MgSO4 [F-43m] | GGA-PBEsol (remark: without LO-TO splitting) | highest Γ-point phonon frequency: 1144 cm⁻¹; vs experimental value: MgSO4 (Pnma): highest zone-centre phonon 1256 cm⁻¹ (powder, Raman spectroscopy)
tetragonal Ru2CaSiGe [No. 107] | HISS (remark: without LO-TO splitting) | highest Γ-point phonon frequency: 408 cm⁻¹
AlAs, uniaxial [110] strain of -3% | GGA-PBEsol | E_strain: 7.118 meV/atom | tension-positive uniaxial stress: -3.369 GPa
monoclinic IrLiRb2I2Br4 [No. 12] | GGA-PBEsol (remark: doubtful) | average electron effective mass: 1.05 m0
Ge7C [Cm] | vdW-DF3-opt2 | electronic DOS in a window of about ±0.2 eV centered on the Fermi energy: 0.146 states/eV per atom
orthorhombic Ni2CoRu3 [No. 47] | AM05 (remark: doubtful: it includes the strain energy of another functional's geometry) | ΔHf: 0.17 eV atom⁻¹
monoclinic Pb4Ge3Sn [No. 8] | MACE-MPA-0 (machine-learned potential) (remark: doubtful: it relaxed to a cell whose proportions differ from the given one's by over 8%) | volume: 31.8 Å3/atom
tetragonal Pd4S [No. 114], ε = +2% along [110], all other strain components zero | TASK | electronic DOS in a window of about ±0.2 eV centered on the Fermi energy: 0.497 states/eV per atom
orthorhombic Mn2Nb3Ta [No. 42] | HSE | net magnetic moment μ: 0.54 μ_B/atom
cubic Ru2LiSi [No. 225], constrained to the LiCo2Si lattice | WC | electronic DOS in a window of about ±0.2 eV centered on the Fermi energy: 0.728 states/eV per atom | Fermi velocity averaged over the Fermi surface: 6.574 10⁵ m/s
tetragonal Ga4Co3Mn [No. 123] | HSE | calculated Eg: 0.00 eV
rhombohedral As4Se3 [No. 166] | r2SCAN+D3(BJ) (remark: without LO-TO splitting) | highest Γ-point phonon frequency: 285 cm⁻¹
monoclinic Sn2AlAg3Sr6 [No. 5], ε = +2% along [001], all other strain components zero | SevenNet-0 (machine-learned potential) | lowest ω_opt(Γ) (< 0 if imaginary): 44.47 cm⁻¹
cubic AgCaAs [No. 216] | vdW-DF-cx | volume: 22.8 Å3/atom; vs experimental value: AgCaAs (P-62m): volume 21.32 Å³/atom (diffraction)
Cu3Te2 [R32] | MS-B86bl | volume: 19.3 Å3/atom
tetragonal Rh2NbHf3 [No. 123] | r²SCAN | volume: 18.0 Å3/atom
hexagonal PbFe3Si2 [No. 187] | GGA-PBEsol | elastic stiffness c13: 82.44 GPa | elastic stiffness c33: 247.8 GPa | elastic stiffness c44: 28.50 GPa | largest local magnetic moment (spin contribution): 1.457 μB | Poisson's ratio (Hill): 0.356 | polycrystalline P-wave velocity: 5.195 km/s
hexagonal HgLaMg2P3 [No. 194] | GGA-PBEsol | lowest ω_opt(Γ) (< 0 if imaginary): 10.82 cm⁻¹
monoclinic Zn2Cd3STe4 [No. 8], under biaxial strain of -2.4% in the (010) plane | r²SCAN | lowest ω_opt(Γ) (< 0 if imaginary): 30.99 cm⁻¹
CuNiSn4 [P4/mmm] | r²SCAN | electronic DOS in a window of about ±0.2 eV centered on the Fermi energy: 0.343 states/eV per atom | orientationally averaged unscreened plasma frequency: 6.448 eV | Drude plasma frequency for light polarized in the basal plane: 6.232 eV | Drude ħω_p (c-axis component): 6.859 eV | direction-averaged ρλ: 11.71 10⁻¹⁶ Ω m² | ρλ figure of merit for basal-plane transport: 12.31 10⁻¹⁶ Ω m²
monoclinic LaAcAg2Se4 [No. 10] | HSE | ΔHf: -1.44 eV atom⁻¹
Fe2NiPb [F-43m] | vdW-DF | net magnetic moment μ: 1.40 μ_B/atom
RhAsSe [P213] | r²SCAN | G_VRH: 92.10 GPa | Hill-averaged Young's modulus: 227.5 GPa | elastic stiffness c11: 305.0 GPa | elastic stiffness c12: 62.30 GPa | elastic stiffness c44: 76.49 GPa
cubic RhSbSe [No. 198], at 10 gigapascals | r2SCAN+rVV10 | calculated lowest direct bandgap: 1.282 eV
orthorhombic Cu2LiNaBr4 [No. 23] | GGA-PBEsol (remark: doubtful: it relaxed to a cell whose proportions differ from the given one's by over 8%; without LO-TO splitting) | highest Γ-point phonon frequency: 308 cm⁻¹
CaCu2P2 [I4/mmm] | r²SCAN | crystallographic density Dx: 4.898 g/cm^3 | average nearest-neighbor distance: 2.482 Å | lattice parameter along the a axis: 4.000 Å | c-axis lattice parameter: 9.707 Å | average distance from the Cu site to its 4 nearest neighbors: 2.372 Å
orthorhombic Pd2GeSb [No. 26] | vdW-DF-cx (remark: doubtful: it includes the strain energy of another functional's geometry) | ΔHf: -0.33 eV atom⁻¹
trigonal CrSrF6 [No. 149] | GGA-PBEsol | volume: 15.4 Å3/atom; vs experimental value: CrSrF6 (R-3m): volume 12.52 Å³/atom (diffraction)
orthorhombic PtCu [No. 51] | MACE-MPA-0 (machine-learned potential) | volume: 13.8 Å3/atom
CaBi2HfO6 [R3], -3.6% biaxial strain in the (0001) plane | MACE-MPA-0 (machine-learned potential) | lowest ω_opt(Γ) (< 0 if imaginary): 78.50 cm⁻¹
trigonal Ga3Cu2 [No. 164], ε = +2.25% along [0001], all other strain components zero | PET-OMAD-S (machine-learned potential) | lowest ω_opt(Γ) (< 0 if imaginary): 73.73 cm⁻¹
monoclinic Mg4STe3 [No. 8], under biaxial strain of -2% in the (001) plane | r²SCAN | lattice parameter along the a axis: 14.39 Å | length of lattice vector b: 4.338 Å | c-axis lattice parameter: 7.810 Å | crystallographic density Dx: 3.531 g/cm^3 | average nearest-neighbor distance: 2.615 Å | shortest S nearest-neighbour distance: 2.451 Å